DFT results

Nb6CN2 [P312] was studied in DFT (LDA), where its electronic density of states near the Fermi level (within about 0.2 eV) equals 0.339 states/eV per atom.

Within DFT-r2SCAN, CdHgAsBr [R3m, No. 160] is found to have a volume of 31.7 Å³/atom.

W₂MoN₃ [Imm2, No. 44] (-1.2% biaxial strain parallel to (001)) was studied in DFT-r2SCAN, where its electronic density of states near the Fermi level (within about 0.4 eV) equals 0.508 states/eV per atom, its energy difference ΔE with respect to the unstrained lattice equals 7.488 meV atom⁻¹ and its mean in-plane normal stress in the tension-positive convention equals -9.884 GPa.

BaSrZr₂O₆ [Pmm2, No. 25] (+0.75% biaxial strain parallel to (001)) was studied in HSEsol, where its computed lowest direct band-gap energy E_dir equals 4.976 eV.

Within DFT (LDA), Cu₃GeO₄ [Cm, No. 8] (at 3 gigapascals) is found to have an electronic density of states near the Fermi level (within about 0.2 eV) of 0.577 states/eV per atom.

Within DFT-PBE, Hf₂ZrTiS₈ [P-42m, No. 111] (at 5 gigapascals) is found to have a volume of 19.2 Å³/atom.

As measured, unstrained CsPbCl3 (Pm-3m) has a volume of 35.22 Å³/atom (diffraction). cubic CsPbCl3 [Pm-3m] (-0.8% biaxial strain in the (111) plane) was studied in DFT-PBEsol, where its volume equals 35.2 Å³/atom.

ScAgC₂ [P4/nmm, No. 129] (at 2 gigapascals) was studied in DFT (LDA), where its volume equals 12.0 Å³/atom.

Measurements on Ga2O3 (C2/m) find a volume of 10.44 Å³/atom (273 K, diffraction). Within DFT-PBEsol, alpha-gallium oxide is found to have a volume of 9.7 Å³/atom.

Mg₂ZnO₃ [I4/mmm, No. 139] (-1.6% uniaxial deformation along [100]) was studied in DFT (LDA), where its frequency of the lowest Γ-point optical mode (negative values denote imaginary frequencies) equals 169.4 cm⁻¹.

Within PET-OMAD-S (machine-learned potential), Pb2Sn2SeSTe2 [Pm] (+0.5% biaxial strain in the (001) plane) is found to have a volume of 29.2 Å³/atom.

Within DFT-PBEsol, an isolated sheet of vanadium disulfide (VS₂) is found to have an E_vac − E_F of 5.50 eV.

Within WC, PdNiGeSi [Pm, No. 6] (at 3 gigapascals) is found to have an electronic density of states near the Fermi level (within about 0.4 eV) of 0.280 states/eV per atom.

Zr3Co3GeSi2 [P-62m] was studied in DFT-PBE (remark: doubtful), where its total magnetic moment per atom equals 0.11 Bohr magnetons per atom.

In experiments on Fe (Im-3m), the shear modulus is 81.6 GPa (293 K, soft), the Young's modulus is 211 GPa (ferrite (bcc), 293 K, dynamic technique), the C11 is 241 GPa (α, 298 K), the C12 is 141 GPa (α, single crystal), the C44 is 116 GPa (α, 298 K) and the Poisson's ratio is 0.29 (α, bcc). Within EAM (force field), bcc iron is found to have a Hill shear modulus of 80.37 GPa, a polycrystalline Young's modulus (Hill) of 207.7 GPa, a c11 of 227.7 GPa, a c12 of 135.7 GPa, a c44 of 116.8 GPa and a Voigt-Reuss-Hill Poisson ratio ν_VRH of 0.292.

GeSb₂Se₂Te₂ [I-4m2, No. 119] was studied in PET-OMat-S (machine-learned potential), where its volume equals 29.9 Å³/atom.

Within r2SCAN+D3(BJ), Al₂TeSe [P6₃mc, No. 186] is found to have a ΔH_f of -0.58 eV/atom.

In experiments on SiC (3C, F-43m) at ambient pressure, the smallest direct gap is 6.0 eV (298 K). Within revTPSS, 6H-SiC [P63mc] (at 12 GPa, started as P63mc (form 2)) is found to have a computed lowest direct band-gap energy E_dir of 2.964 eV.

CoNiCuAl3 [Cmcm] was studied in DFT-PBEsol, where its frequency of the lowest Γ-point optical mode (negative values denote imaginary frequencies) equals -66.76 cm⁻¹.

CoPtNi₆Si₈ [Pm, No. 6] was studied in PET-OMat-S (machine-learned potential), where its compression modulus equals 170 GPa.

PtNi₃Al₄ [Cmmm, No. 65] (+1.5% [001]/[010] shear strain) was studied in rev-vdW-DF2, where its electronic density of states near the Fermi level (within about 0.2 eV) equals 0.370 states/eV per atom.

Within PET-OMAD-S (machine-learned potential), Cd4SSe2Te [P3m1] (+2% biaxial strain in the (0001) plane) is found to have a volume of 29.4 Å³/atom.

zinc-blende SiGe was studied in rSCAN, where its ΔH_f equals 0.02 eV/atom.

Cd₂AsCl [P3m1, No. 156] (+1% uniaxial deformation along [0001]) was studied in PW91, where its frequency of the lowest Γ-point optical mode (negative values denote imaginary frequencies) equals 32.76 cm⁻¹.